Calculations on CaZnGe (#194) with LDA yield an E_form of -0.59 eV/atom.
Calculations on Ti2Ni (#139) (+1.2% (001) biaxial strain) with EAM (force field) yield a lowest q = 0 optical phonon frequency ν_opt (minus sign if imaginary) of 209.9 cm-1.
With HSE06+D3, we obtain for BiSBr (P21/m) (remark: without LO-TO splitting) a highest Γ-point phonon frequency of 278 cm-1. When BiSBr (Pnma) is measured, the highest zone-centre phonon is 286.7 cm⁻¹ (Raman spectroscopy).
With LDA, we obtain for SrRhGa (P4/nmm) (+1.5% biaxial strain in the (001) plane, other dimensions held) a density of states within about 0.2 eV of the Fermi energy of 0.274 states/eV per atom, a total energy per atom referenced to zero strain of 5.048 meV atom⁻¹ and an avg. in-plane stress (+ = tension) of 2.363 GPa.